Calculated properties

* Y2O3 (R-3c), non-spin-polarized: r²SCAN+U formation energy from the elements -3.91 eV/atom [experiment: Y2O3 (cubic, Ia-3): formation enthalpy = -1905 kJ/mol, or -3.949 eV/atom (thermochemical tables)]
* Ce2Co3P2N2 (Cmcm): r²SCAN+rVV10 formation energy from the elements -1.12 eV/atom
* KNiO2 (C2/m): r²SCAN+U compression modulus 41 GPa
* Co2GeAs (P-6m2), double counting: fixed, bands: pbesol, kelvin: 600: PBEsol+DMFT at 600 K with a fixed double counting magnetic-ion character at the poorer band edge in DMFT, set to 0 if gapless or if a wide band determines the gap 0.00 %
* RhVS3 (P21/m): r²SCAN+rVV10 average volume per atom 16.9 Å^3/atom
* Fe5GeSi4 (P212121), double counting: fixed, bands: pbesol, kelvin: 600: PBEsol+DMFT at 600 K with a fixed double counting magnetic-ion character at the poorer band edge in DMFT, set to 0 if gapless or if a wide band determines the gap 0.00 %
* Lu2In3P5 (P3m1), no spin: r²SCAN+rVV10 calculated density 5.28 g/cm^3, cohesive energy of the solid 4.17 eV/atom
* CoGaAl2 (P63cm): r2SCAN calculated E_gap 0.00 eV
* ScGa (Cmcm): r2SCAN formation energy from the elements -0.68 eV/atom
* CoPd2HfO6 (P-1): r²SCAN+U average volume per atom 11.3 Å^3/atom
* TlCuFe2Se2S2 (I-4m2): r2SCAN calculated density 5.67 g/cm^3, cohesive energy of the solid 3.73 eV/atom
* SiB2CS2 (P3m1): r2SCAN average volume per atom 13.2 Å^3/atom
* Zr4W4Re5 (C2/m): r2SCAN average volume per atom 17.5 Å^3/atom
* Mg3TaO5 (P2/c): r2SCAN calculated smallest direct gap 1.77 eV
* Cr2Si5O12 (P-1): r²SCAN+U average volume per atom 13.3 Å^3/atom
* NiRh2O4 (Imma): r²SCAN+U largest site-resolved magnetic moment 1.63 Bohr magnetons, saturation magnetic polarisation J_s 0.00 T, energy of the lowest non-ferromagnetic order relative to the ferromagnetic state -5.1 meV per magnetic atom
* Mn3Pb (Cmcm), (110) face: r2SCAN E_surf 0.69 J/m²
* Li3LaAs2 (P-3m1), (01-13) face: r2SCAN E_surf 0.72 J/m²
* Mg2ZnTe3 (Cmc21), (110) face: r2SCAN ionisation energy 6.00 eV
* Pt2IrO6 (C2/m): r2SCAN calculated density 11.26 g/cm^3, energy relative to competing phases 42 meV per atom, cohesive energy of the solid 4.64 eV/atom, electronic density of states at the Fermi level N(E_F) 0.16 per eV per atom
* NdPd3H4 (P-4n2): r²SCAN+rVV10 calculated density 9.05 g/cm^3, energy relative to competing phases 12 meV per atom, electronic density of states at the Fermi level N(E_F) 0.04 per eV per atom
* SnMo2O5 (Pmmm): r²SCAN+rVV10 formation energy from the elements -1.69 eV/atom
* Zr2CuSi (I-4m2): r2SCAN (remark: the magnetic order is undecided) magnetic moment per atom 0.00 μB/atom
* Fe2O2(OH)2·H2O (P21): r²SCAN+U+rVV10 formation energy from the elements -1.36 eV/atom
* Mg2BeB2C3 (Amm2), (100) face: r²SCAN+rVV10 E_surf 1.59 J/m²
* Mn2SiO4 (Fddd): r2SCAN calculated density 4.30 g/cm^3, energy relative to competing phases 10 meV per atom, cohesive energy of the solid 5.62 eV/atom [experiment: Mn2SiO4 (orthorhombic, Pnma): density = 4.11 g/cm³ (298 K)]
* MgBeB4C4 (Cm): r²SCANh calculated smallest direct gap 1.98 eV, calculated density 2.40 g/cm^3, energy relative to competing phases 38 meV per atom
* TlZr3F13 (P-3m1), (20-21) surface: r²SCAN+rVV10 E_surf 0.42 J/m²
* ZnPdV2O6 (C2/m): r²SCAN+U (remark: the magnetic order is undecided) magnetic moment per atom 0.04 μB/atom
* FeOs2Al2 (I4/mmm): r2SCAN calculated E_gap 0.00 eV
* Ga2SiO3 (P1): r2SCAN average volume per atom 14.6 Å^3/atom
* LaNdMn4GeSi3 (Amm2): r2SCAN (remark: 4f moments left out) magnetic moment per atom 0.00 μB/atom